## trigonal C4 Si3 Ti1 in P3m1
vdW-DF2 results
theoretical direct gap Eg,dir: 1.376 eV

## tetragonal Hf2 O8 Si1 Sn1 in I-4m2
PBE0@PBE results
theoretical direct gap Eg,dir: 6.125 eV

## zinc-blende GaN in F-43m, at 3 GPa
GW (G0W0@LDA) results
theoretical direct gap Eg,dir: 2.893 eV
observed: GaN (cubic, F-43m) at ambient pressure: band gap 3.23 eV (300 K)

## rhombohedral ordered Ga₀.₆Al₀.₄As in R3m
DFT-LDA results
theoretical direct gap Eg,dir: 0.716 eV
observed: Ga0.6Al0.4As (alloy, F-43m): band gap 1.92 eV (film, 296 K, band-edge photoluminescence peak energy, composition by AES)

## rhombohedral As10 Cu4 Sn1 in R3m
HSE06 hybrid DFT results
theoretical direct gap Eg,dir: 0.986 eV

## triclinic Ba4 Hf3 S12 Zr1 in P-1, -1% axial strain in the [001] direction
DFT (PBEsol) results
theoretical direct gap Eg,dir: 1.056 eV

## tetragonal ordered Mg₀.₆Zn₀.₄O in I4/mmm, at p = 20 GPa
vdW-DF-cx results
theoretical direct gap Eg,dir: 3.930 eV

## tetragonal Mg1 O2 Sn1 in P4mm
HSE06@PBE results
theoretical direct gap Eg,dir: 2.790 eV

## monoclinic Al2 In1 N3 in Cc, (010)-plane biaxial strain: -1.5%
PBE0@PBE results
theoretical direct gap Eg,dir: 3.956 eV

## B1 lithium hydride
GW (G0W0@PBE) results
theoretical direct gap Eg,dir: 4.824 eV

## orthorhombic ordered Mg₀.₂₅Zn₀.₇₅O in Amm2
GW (G0W0@PBEsol) results
theoretical direct gap Eg,dir: 2.498 eV
observed: Mg0.25Zn0.75O (alloy, P63mc): band gap 3.83 eV (film, optical absorption)

## FeSi-type RuSi in P213
GW (G0W0@PBE) results
remark: doubtful: the step to a band edge, which was taken from another method's bands, may not hold here
theoretical direct gap Eg,dir: 0.395 eV
observed: band gap 0.31 eV (activated resistivity)

## tetragonal Mg2 N4 Si1 Sn1 in I-4
r2SCAN meta-GGA results
theoretical direct gap Eg,dir: 2.957 eV

## InGaO₃ II
HSE06@PBE results
theoretical direct gap Eg,dir: 3.372 eV
observed: InGaO3 (β-Ga2O3 type, C2/m): band gap 3.3 eV (approximate)

## trigonal Pt2 S3 Tl1 in P-3m1, (0001)-plane biaxial strain: -0.75%
HSE06@PBE results
theoretical direct gap Eg,dir: 1.750 eV

## S2 Se2 Ti1 Zr1, free-standing 2D crystal, uniaxial strain of +0.5% in the sheet plane, transverse to the shortest primitive vector
GFN1-xTB (tight binding) results
theoretical direct gap Eg,dir: 0.166 eV

## Hf4SO7 in P1, +2% uniaxial strain along [010]
DFT-LDA results
theoretical direct gap Eg,dir: 3.132 eV

## ZrO2 in P42/nmc
HSE06@PBE results
theoretical direct gap Eg,dir: 6.205 eV
observed: ZrO2 (tetragonal, P42/nmc): smallest direct gap 5.87 eV (film, nanostructure, 5 nm layers in Al2O3 nanolaminate, Al2O3 absorption subtracted, optical transmission and reflection)

## Mg4Ta2S9 in P-3c1
DFT (PBEsol) results
theoretical direct gap Eg,dir: 0.992 eV

## rhombohedral LiNbO₃ (LN) in R3m
GW (G0W0@LDA) results
theoretical direct gap Eg,dir: 5.452 eV
observed: LiNbO3 (R3c): smallest direct gap 4.12 eV (optical absorption)

## orthorhombic Au1 Nb1 O7 Se2 in Cmcm, lattice parameters set to AgSe₂NbO₇ values
HSE06 hybrid DFT results
theoretical direct gap Eg,dir: 1.882 eV

## CsPbIClBr in Pmmm, +3% shear strain between [010] and [100]
HSE06@PBE results
theoretical direct gap Eg,dir: 1.905 eV

## CuPt-type In₀.₅Al₀.₅P
GLLB-SC results
theoretical direct gap Eg,dir: 2.635 eV
observed: In0.5Al0.5P (alloy, F-43m): smallest direct gap 2.61 eV (film, 6e+17 carriers per cm³, p-type cladding layer in laser structure, photoreflectance)

## monoclinic Ca2 O5 Te1 in C2/c
LAK results
theoretical direct gap Eg,dir: 3.551 eV